DFT results

Ce1 La2 Ni1 O6 [P4/mmm] by r²SCAN+U -> theoretical smallest valence-to-conduction band separation at the same k-point 1.77 eV
Cr1 O5 Ti1 [P-1] by HSE06 -> theoretical smallest valence-to-conduction band separation at the same k-point 3.64 eV
Bi1 Cu3 Se4 Tl2 [P-1] by HSE06 -> theoretical smallest valence-to-conduction band separation at the same k-point 0.87 eV
K1 O3 Pa1 [Pm-3m] by HSE06 -> theoretical smallest valence-to-conduction band separation at the same k-point 5.36 eV
Y2UO6 [P-3m1] by r2SCAN -> theoretical smallest valence-to-conduction band separation at the same k-point 2.12 eV
GeSe [R-3m] by r²SCAN+rVV10 -> theoretical smallest valence-to-conduction band separation at the same k-point 0.28 eV [experiment: GeSe (Pnma): smallest direct gap = 1.15 eV (single crystal, room-temperature absorption)]
Rb2Te2S [Cc] by HSE06 -> theoretical smallest valence-to-conduction band separation at the same k-point 1.44 eV
Ba4 O9 Ta2 [P-6] by HSE06 -> theoretical smallest valence-to-conduction band separation at the same k-point 4.89 eV
La2 O4 Zn1 [I4/mmm] by HSE06 -> theoretical smallest valence-to-conduction band separation at the same k-point 2.98 eV
Hg1 O7 U2 [C2/m] by HSE06 -> theoretical smallest valence-to-conduction band separation at the same k-point 3.29 eV
Mg3ZnO4 [Pm-3m] by HSE06 -> theoretical smallest valence-to-conduction band separation at the same k-point 5.29 eV
Ba2 P2 Zn1 [Ibam] by HSE06 -> theoretical smallest valence-to-conduction band separation at the same k-point 1.40 eV